Calculated properties

| Formula | Space group | Case | Functional | Remark | Result | observed |
|---|---|---|---|---|---|---|
| Ta4VS8 | No. 8 | - | AM05 | - | DOS within ~0.4 eV of EF 0.554 states/eV per atom; near-EF spin polarization 29.74 %; maximum site-projected spin moment 1.887 Bohr magnetons | - |
| TlSe-type InGaTe2 | No. 140 | (100) facet, 8.3 Å thick film | r2SCAN+rVV10 | - | valence band maximum below the vacuum level 5.29 eV | - |
| CrSeI | No. 11 | freestanding sheet, 2 ML | r2SCAN+rVV10 | doubtful | conduction-band effective mass 0.48 m₀ | - |
| Sn3SeTe2 | P-3m1 | (11-20) surface, 4.4 Å film | r2SCAN | - | calculated lowest direct band-gap energy E_dir 1.384 eV | - |
| Rh2In3 | No. 164 | (0001) facet, 16.4 Å thick film | TASK | - | calculated energy band gap 0.00 eV | - |
| Ga2Al6N7P | No. 156 | neutral vacant nitrogen site (VN) (site 6 of 7), 48-atom supercell, referenced to the pure elements | r2SCAN+SOC | doubtful: it includes the strain energy of another functional's geometry | formation enthalpy 5.72 eV | - |
| ScVO4 | No. 13 | - | HISS | - | calculated lowest direct band-gap energy E_dir 4.256 eV | ScVO4 (I41/amd): optical gap = 3.49 eV (77 K, lowest band of the luminescence excitation spectrum) |
| BaMg2FeH8 | P-3m1 | - | HSE12 | - | calculated largest eigenvalue gap in the neighborhood of the Fermi level 4.239 eV; calculated E_LUMO − E_HOMO 4.239 eV | - |
| In5Ga3Te8 | No. 139 | neutral vacant indium site (VIn) (site 2 of 2), cell size N_atoms = 32 | LDA | - | DOS within ~0.4 eV of EF 0.399 states/eV per atom | - |
| PbCd3S4 | No. 8 | (010) facet, 8.4 Å thick film | HSE06 | - | electron affinity (EA) 3.33 eV | - |
| Hf2S3 | No. 12 | (010) facet, 15.9 Å thick film | r2SCAN | - | specific surface energy 0.77 J/m^2 | - |
| rock-salt MgTe | - | - | HSE06 | - | median optical excitation energy 5.146 eV | - |
| SrTl3 | Pm-3m | (111) surface, 16.9 Å film | PET-MAD-S 1.6 (machine-learned potential) | - | specific surface energy 0.47 J/m^2 | - |
| InGaPSb | No. 8 | neutral vacant gallium site (VGa) (next to 3 P and 1 Sb), cell size N_atoms = 36 | TM | - | calculated largest eigenvalue gap in the neighborhood of the Fermi level 0.327 eV; calculated E_LUMO − E_HOMO 0.000 eV | - |
| ScGeSe | P4/nmm | neutral Se vacancy, 24-atom cell, from the pure elements | r2SCAN | - | formation enthalpy 2.29 eV | - |
| Cd3Zn2S3Te2 | No. 119 | (100) facet, 6.3 Å thick film | r2SCAN | - | electron affinity (EA) 3.95 eV | - |
| ZrSHCl | No. 160 | - | r2SCAN+D3(BJ) | - | ΔHf -1.60 eV per atom | - |
| LaPd7As2 | I4/mmm | - | PBEsol | - | c33 200.6 GPa; c44 41.86 GPa; Voigt-Reuss-Hill Poisson ratio ν_VRH 0.383; polycrystalline longitudinal elastic wave velocity vl 4.375 km/s; polycrystalline shear wave velocity 1.903 km/s; Debye temperature from elastic constants 248.5 K | - |
| TiMoGa | No. 107 | aluminum-for-gallium substitution (AlGa), site fraction 1/9 | PBEsol | - | DOS within ~0.4 eV of EF 0.920 states/eV per atom | - |
| Ni5AuAgIn5 | Cm | - | HSE06 | - | DOS within ~0.4 eV of EF 0.333 states/eV per atom | - |
| Ga2Al4AsSb5 | Pmm2 | neutral Al vacancy (site 2 of 3), 24-atom cell, from the pure elements | r2SCAN | doubtful | formation enthalpy 2.73 eV | - |
| Co3NiCu3 | No. 107 | - | r2SCAN | - | ΔHf 0.07 eV per atom | - |
| HfGeO4 | No. 125 | - | r2SCAN | - | atomic volume 10.2 Å^3/atom | HfGeO4 (I41/a): volume = 10.34 Å³/atom (diffraction) |
| SmTiGe | No. 139 | - | r2SCAN | doubtful: the cell isn't fully relaxed | DOS within ~0.2 eV of EF 1.755 states/eV per atom; near-EF spin polarization 85.05 %; maximum site-projected spin moment 5.630 Bohr magnetons | - |
| YAlCO | No. 166 | neutral antisite aluminum on the yttrium sublattice (AlY) (next to 6 O), cell size N_atoms = 32 | HSE06 | - | calculated largest eigenvalue gap in the neighborhood of the Fermi level 1.146 eV; calculated E_LUMO − E_HOMO 1.146 eV | - |
| Ta5WTiC7 | No. 160 | niobium-for-tantalum substitution (NbTa) (site 5 of 5), dopant: Nb, 5% | r2SCAN | doubtful: the cells may differ in a second way, such as a distortion that only some of them made, so their differences needn't come from the stated change | DOS within ~0.4 eV of EF 0.308 states/eV per atom | - |
| TaC | No. 194 | - | r2SCAN | - | cell parameter a 3.141 Å; c-axis lattice parameter 5.501 Å | - |
| rock-salt MgSe | Fm-3m | C substituting for Se, 1 in 27 | PBEsol | - | substitution energy E_sub 6.50 eV | - |
| Mg2Sc2Ag3 | No. 166 | (0001) facet, 21.3 Å thick film | HSE06 | doubtful: it includes the strain energy of another functional's geometry | specific surface energy 0.79 J/m^2 | - |
| Ta2Nb | No. 164 | (10-10) facet, 16.1 Å thick film | HSE06 | - | DOS within ~0.2 eV of EF 0.978 states/eV per atom | - |
| La2PtCu3 | No. 69 | silver-for-platinum substitution (AgPt), site fraction 1/6 | r2SCAN+SOC | doubtful: it includes the strain energy of another functional's geometry | substitution energy E_sub 1.68 eV | - |
| Cr4Ni | No. 69 | - | N12 | - | DOS within ~0.2 eV of EF 0.965 states/eV per atom | - |